crystal  symmetry  system  functional  remark  result  experiment
BaSrSnS₄  I4mm, #107  -  HSE06  -  cell volume per atom 26.9 Å3/atom  -
NbRuAl  Amm2, #38  -  PBEsol  -  near-Fermi-level density of states (DOS, window half-width ≈ 0.4 eV) 0.893 states/eV per atom  -
TaW₂Ru  Fm3̄m, #225  in the TaW₂Ag lattice  OFR2  doubtful  mean Fermi speed 3.480 10⁵ m/s  -
PtPd₂Cu₉  I4/mmm, #139  I4/mmm atomic arrangement with 56% mixed pairs  EAM (force field)  -  cell volume per atom 12.3 Å3/atom  -
Na₂ZnBr₄  Cmmm, #65  +2% equibiaxial strain in (001)  HSE06  -  theoretical electronic band gap 4.44 eV  -
gamma-TaNO  -  +1.6% biaxial strain in (100), no Poisson relaxation  r²SCAN  doubtful  harmonic average of the effective mass of holes over crystal directions 1.288 m_0  -
Hf₄CN₂  P1, #1  P1 atomic arrangement with 25% mixed pairs  PBEsol  -  theoretical electronic band gap 0.00 eV  -
MgCdSTe  Amm2  -  vdW-DF-cx  -  near-Fermi-level density of states (DOS, window half-width ≈ 0.2 eV) 0.143 states/eV per atom  -
C₂H₈FN₄O₄P  Cc, #9  -0.5% [001] uniaxial strain  r2SCAN+D3(BJ)  -  theoretical electronic band gap 5.58 eV  -
C₇H₄BrNO  P2₁, #4  P = 2 GPa  r2SCAN+D3(BJ)  -  cell volume per atom 10.2 Å3/atom  C7H4BrNO (P21) at ambient pressure: volume = 11.71 Å³/atom (100 K, diffraction)
Pb₅Ge₄Si₇  Pm, #6  -  BEEF-vdW  -  theoretical electronic band gap 0.00 eV  -
C₁₂H₇NO₃  P1̄, #2  P = 2 GPa  HSE06+D3  -  length of lattice vector a 6.616 Å; lattice parameter b 6.642 Å; lattice parameter c 10.22 Å; mass density 1.730 g/cm3; mean nearest-neighbour distance 1.176 Å; shortest bond length from C to its first coordination sphere 1.077 Å  -